Simulation summary

When GeTeTh (No. 62) is calculated with r2SCAN (remark: the crystal is unstable), the ΔE for Te(s) release is 1.45 eV atom⁻¹.

When NaNiO2 (C2/m) is measured, the ordered moment is 1 μB (monoclinic Jahn-Teller distorted layered structure, powder, for Ni, neutron diffraction). When O'3-NaNiO2 (C2/m) is calculated with r2SCAN (remark: the magnetic order is undecided), the highest magnetic moment on any atom is 0.83 μB, the saturation magnetization is 0.30 T and the E(lowest non-FM order) − E(FM) is 0.0 meV per magnetic atom.

When chalcopyrite CdGeP2 (I-42d) is calculated with r2SCANh, the magnetic moment is 0.00 μB/atom.

When Mg2MnZn3 (R-3m) is calculated with r2SCAN, the crystal density is 5.09 g/cm3, the decomposition energy ΔE_d (compound minus competing phases) is -7 meV per atom, the E_coh is 1.99 eV atom⁻¹ and the density of states at the Fermi energy is 0.23 per eV per atom.

We ran r2SCAN+rVV10 on Ag2AlInSe4 (No. 7) and found that its magnetic moment is 0.00 μB/atom.

When HfMg2O4 (No. 74) is calculated with r2SCAN+U, the V/N is 11.7 Å^3/atom.

We ran r2SCAN on CrLaN2 (No. 43) and found that its transport spin polarization for the optimal current direction is 0.0 %, its maximal altermagnetic spin-splitting energy is 0.00 eV, its average altermagnetic spin splitting is 0.000 eV and its energy of the lowest non-altermagnetic order relative to the lowest altermagnetic order is -97.8 meV per magnetic atom.

We ran r2SCAN on KBaBi (P4/nmm) and found that its magnetic moment is 0.00 μB/atom.

When ClRhTe2Zn (No. 160) is calculated with the learned potential PET-MAD, at its own relaxed structure and not DFT's, the MLIP-relaxed volume is 25.26 Å^3/atom, the ML-potential energy of formation for structures optimised with the same potential is -0.536 eV atom⁻¹ and the ML-potential decomposition energy (negative if stable, all structures relaxed with the same potential) is 225 meV per atom.

When CsH3 (R3m) is calculated with HSE06, the theoretical E_g is 4.22 eV.

We ran PBE on Er2IO4Y (No. 63) and found that its E_form is -3.25 eV atom⁻¹.

We ran r2SCAN+rVV10 on NaS2Sc (No. 166) and found that its crystal density is 2.76 g/cm3, its decomposition energy ΔE_d (compound minus competing phases) is -174 meV per atom and its E_coh is 4.91 eV atom⁻¹.